DFT results

| Crystal | Symmetry | Functional | Result | experiment |
|---|---|---|---|---|
| barium magnesium tin nitride BaMg<sub>3</sub>SnN<sub>4</sub> | Cm | DFT-PBEsol | volume 14.6 Å³/atom | - |
| half-Heusler LiMgN | - | WC | theoretical smallest valence-to-conduction band gap at the same k-point 2.448 eV | LiMgN (alloy, Fm-3m): band gap = 3.2 eV (photoacoustic spectroscopy) |